Simulation summary

crystal; space group; case; theory; remark; result; observed
AgGaPt2; P4/mmm; -; LDA; -; "density of states within about 0.2 eV of the Fermi level 0.225 states/eV per atom; mean Fermi velocity 10.72 10⁵ m/s"; -
Cd2Mg2S3Se; P1; -; optPBE-vdW; -; electron effective mass 0.18 m_e; -
SSe2TeZr2; Pm; under uniaxial strain of +1.6% in the [001] direction; HSE06+D3(BJ); -; "energy relative to the unstrained cell 2.058 meV/atom; uniaxial stress, positive in tension 1.700 GPa"; -
AgAl; P4_2/mmc; -; PET-OMAD-S (machine-learned potential); -; volume 16.1 Å³/atom; AgAl (R-3m): volume = 17.18 Å³/atom (diffraction)
Al3PAsSb; C222; -3% uniaxial strain along [010], other dimensions held; GW (G₀W₀@r2SCAN); -; calculated smallest direct gap 1.827 eV; -
Se5SnZn4; Imm2; -; PBEsol; doubtful; "mean electronic relative permittivity 8.669; long-wavelength refractive index (mean over directions) 2.944"; -
AuCIrSr2; P4/mmm; -; r2SCAN; -; volume 23.1 Å³/atom; -
LiN3; C2/m; -; evGW@r2SCAN; -; calculated band gap 7.96 eV; -